Task: estimate the PBEsol result for a neutral Ru vacancy (site 2 of 4) in Ru2Co3Ni [Pm] (36-atom cell).
Answer: density of electronic states g(E) within roughly 0.4 eV on either side of the Fermi level 1.301 states/eV per atom, spin polarization P close to the Fermi level -13.39 %, net magnetic moment of the simulation cell (spin only) 27.29 Bohr magnetons and maximum site-projected spin moment 1.713 Bohr magnetons

Q: What does r2SCAN give for FePt2Zn [P4/mmm]?
A: The volume is 14.0 Å^3/atom.

Q: What does PBEsol give for Hf2Cu2In2Se5S [Pm]?
A: The volume is 22.8 Å^3/atom.

Q: What does r2SCAN give for the (110) surface of La2AuGe [P4/mmm] (10.3 Å film) (remark: doubtful)?
A: The density of electronic states g(E) within roughly 0.2 eV on either side of the Fermi level is 0.634 states/eV per atom.

Experimentally, AlH3 (R-3c) has an optical gap of 3.72 eV (powder, UV-vis diffuse reflectance absorption edge).
Task: estimate the B3PW91 result for alpha′-alane.
Answer: theoretical widest band gap in the vicinity of the Fermi level 4.476 eV and theoretical energy gap between occupied and unoccupied states 4.476 eV

Q: What does MACE-MPA-0 (machine-learned potential) give for ordered In0.6Ga0.4Sb(100) surface [I-4m2] (9.0 Å thick)?
A: The E_surf is 0.40 J m⁻².

Q: What does PBEsol give for the (10-10) surface of Hf2ZrMo3N6 [P-62m] (13.2 Å film)?
A: The density of electronic states g(E) within roughly 0.2 eV on either side of the Fermi level is 0.392 states/eV per atom.

Q: What does HSE06 give for a neutral thorium self-interstitial (Th(i)) in Cu2ThBa2Se5 [C2/m] (30-atom supercell, elemental reference states) (remark: doubtful: it includes the strain energy of another functional's geometry)?
A: The defect formation energy is 3.80 eV.

Task: estimate the PBEsol result for the (10-10) surface of WCoGe [P-62m] (20.7 Å film).
Answer: work function Φ 4.46 eV

Task: estimate the r2SCAN+D3(BJ) result for PtZr4HfS12 [C2/m].
Answer: average distance between Pt and its 6 nearest neighbours 2.432 angstrom and average distance between Hf and its 6 nearest neighbours 2.530 angstrom

Task: estimate the TASK result for an isolated sheet of HgCa2Br6 [C2/m] (4-layer).
Answer: conduction band minimum below the vacuum level 4.66 eV

Task: estimate the TPSS result for Mg2NiS2O2 [Cmmm].
Answer: density of electronic states g(E) within roughly 0.4 eV on either side of the Fermi level 0.294 states/eV per atom, spin polarization P close to the Fermi level 28.51 % and maximum site-projected spin moment 0.657 Bohr magnetons

Task: estimate the PBEsol result for a neutral As vacancy in Hf2AsP [P63/mmc] (32-atom cell).
Answer: density of electronic states g(E) within roughly 0.4 eV on either side of the Fermi level 0.323 states/eV per atom

Q: What does r2SCAN give for L12 NiFe3 (remark: doubtful)?
A: The volume is 11.6 Å^3/atom.

Q: What does PBEsol give for a neutral Y vacancy (site 3 of 3) in Y5S6 [C2/m] (33-atom cell, S-rich)?
A: The defect formation energy is -2.08 eV.

Task: estimate the MN12-L result for an iridium dopant on a germanium site (Ir(Ge)) in A15 niobium-germanium (dopant: Ir, 25%).
Answer: density of electronic states g(E) within roughly 0.4 eV on either side of the Fermi level 0.879 states/eV per atom

Q: What does HSE06 give for a neutral titanium monovacancy (V(Ti)) in Al7Ti [Fm-3m] (supercell of 32 atoms)?
A: The density of electronic states g(E) within roughly 0.4 eV on either side of the Fermi level is 0.428 states/eV per atom.

Q: What does r2SCAN give for neutral antisite arsenic on the indium sublattice (As(In)) (next to 4 As) in Ga4In2P3As3 [P1] (24-atom supercell, elemental reference states)?
A: The defect formation energy is 1.90 eV.

Task: estimate the DSH result for monoclinic barium carbonate.
Answer: theoretical widest band gap in the vicinity of the Fermi level 8.954 eV and theoretical energy gap between occupied and unoccupied states 8.954 eV

Task: estimate the r2SCAN result for In6Co4Ca(001) surface [I-42m] (9.5 Å thick).
Answer: density of electronic states g(E) within roughly 0.2 eV on either side of the Fermi level 0.566 states/eV per atom and maximum site-projected spin moment 1.722 Bohr magnetons

Q: What does HISS give for HCoOCl(11-20) surface [P6_3mc] (6.6 Å thick)?
A: The maximum site-projected spin moment is 2.671 Bohr magnetons.

Q: What does r2SCAN give for Ga2SbBi [P-4m2]?
A: The lattice parameter a is 4.420 angstrom and the c-axis length is 6.229 angstrom.

Task: estimate the r2SCAN result for AgAsSe [Pnma].
Answer: D_calc 5.661 g/cm3, average nearest-neighbor distance ⟨dNN⟩ 2.439 angstrom, lattice parameter a 12.38 angstrom, lattice parameter b 4.012 angstrom, c-axis length 6.180 angstrom and average distance between As and its 4 nearest neighbours 2.519 angstrom

Q: What does r2SCAN give for Cu5Ru [C2/m]?
A: The density of electronic states g(E) within roughly 0.2 eV on either side of the Fermi level is 0.450 states/eV per atom.

Q: What does vdW-DF-cx give for Ag3AuPt2 [P-3m1]?
A: The theoretical VBM–CBM gap is 0.00 eV.

Q: What does LDA give for Cu5Ta(110) surface [P4/mmm] (3.8 Å thick)?
A: The work function Φ is 4.62 eV.

Q: What does rVV10 give for an isolated sheet of Pt2SnO6 [C2/m] (1 ML)?
A: The E_vac − E_VBM is 7.23 eV.

Task: estimate the r2SCAN+rVV10 result for CoSBr [C2/m] (remark: doubtful: two programs disagree under rev-vdW-DF2).
Answer: theoretical VBM–CBM gap 0.88 eV

Q: What does MACE-MPA-0 (machine-learned potential) give for Cu substituting for Zn in Zn2Sn2PSb3 [C2] (1 in 8)?
A: The ΔE_sub is 0.41 eV.

Q: What does r2SCAN-L give for a lead dopant on a silicon site (Pb(Si)) in Hf5Si3 [P6_3/mcm] (on 1 of 12 sublattice sites) (remark: doubtful: it includes the strain energy of another functional's geometry)?
A: The ΔE_sub is 2.33 eV.

Task: estimate the optB88-vdW result for CoIrCaSi2 [I-4m2] (remark: doubtful: it includes the strain energy of another functional's geometry).
Answer: formation energy from the elements -0.78 eV atom⁻¹

Task: estimate the BEEF-vdW result for a neutral Pd-on-Ni antisite (site 2 of 7) in CoPdNi10 [Imm2] (36-atom cell, from the pure elements) (remark: doubtful: it includes the strain energy of another functional's geometry).
Answer: defect formation energy 0.48 eV